First-principles data

GGA-PBEsol run on Y₂HfO₃ (space group I4/mmm) finished: formation energy = -2.64 eV/atom
optB86b-vdW run on Li₂PbF₆ (space group P-31m) finished: formation energy = -2.56 eV/atom
GGA-PBEsol run on MgZnPbSnTe₄ (space group P2/m) finished: formation energy = -0.38 eV/atom
TM run on La5ScIn2N2 (space group I4/mmm) finished: formation energy = -0.95 eV/atom
TPSS run on MnAu₂ (space group I4/mmm) (remark: doubtful: it includes the strain energy of another functional's geometry) finished: formation energy = -0.13 eV/atom
GGA-PBEsol run on InAlTe₂ (space group I4/mcm) finished: formation energy = -0.35 eV/atom
r²SCAN+D3(BJ)-ATM run on K₂ScTlI₆ (space group R3) (remark: doubtful: it includes the strain energy of another functional's geometry) finished: formation energy = -1.60 eV/atom
GGA-PBEsol run on TiTa2AlC2 (space group P63/mmc) finished: formation energy = -0.74 eV/atom
GGA-PBEsol run on YRuP (space group P-62m) finished: formation energy = -1.15 eV/atom
HSE06 hybrid DFT run on SrGaB₂S₃O₃ (space group P1) finished: formation energy = -1.53 eV/atom
r2SCAN meta-GGA run on WTiSiGe₃ (space group Amm2) finished: formation energy = -0.13 eV/atom
SevenNet-0 (machine-learned potential) run on NaIrF6 (space group R-3m) finished: formation energy = -1.81 eV/atom
r2SCAN meta-GGA run on NiTa₂S₆ (space group P4₂/mnm) finished: formation energy = -0.84 eV/atom
GGA-PBEsol run on Na2YGaS4 (space group I-4) (remark: doubtful: it relaxed to a cell whose proportions differ from the given one's by over 8%) finished: formation energy = -1.25 eV/atom
DFT-LDA run on ZrTiZn (space group I4mm) finished: formation energy = -0.15 eV/atom
MACE-MPA-0 (machine-learned potential) run on Sc₄BiSb₃ (space group Cmmm) finished: formation energy = -0.87 eV/atom
r²SCAN+SOC run on BaCa2Mg (space group P4/mmm) finished: formation energy = 0.00 eV/atom
WC run on Sc₂O₂S (space group P-3m1) finished: formation energy = -3.24 eV/atom; vs lab value: Sc2O2S (hexagonal, P63/mmc): formation enthalpy = -1828 kJ/mol, or -3.789 eV/atom (298 K)
DFT-LDA run on SrC₆ (space group R-3m) finished: formation energy = -0.13 eV/atom
r²SCAN+rVV10 run on MgZn2Cl6 (space group C2/m) (remark: doubtful: it includes the strain energy of another functional's geometry) finished: formation energy = -1.66 eV/atom
PET-OMat-S (machine-learned potential) run on Hf₂NiAl₃ (space group R-3m) finished: formation energy = -0.54 eV/atom
r2SCAN meta-GGA run on V₂Al₃Zn₃ (space group C222) (remark: doubtful) finished: formation energy = -0.14 eV/atom
vdW-DF2 run on B2 IrAl finished: formation energy = -0.93 eV/atom; vs lab value: formation enthalpy = -185.5 kJ/mol (powder, direct synthesis calorimetry)
MS-PBEl run on Cs₂GeCl₄Br₂ (space group I4/mmm) finished: formation energy = -1.34 eV/atom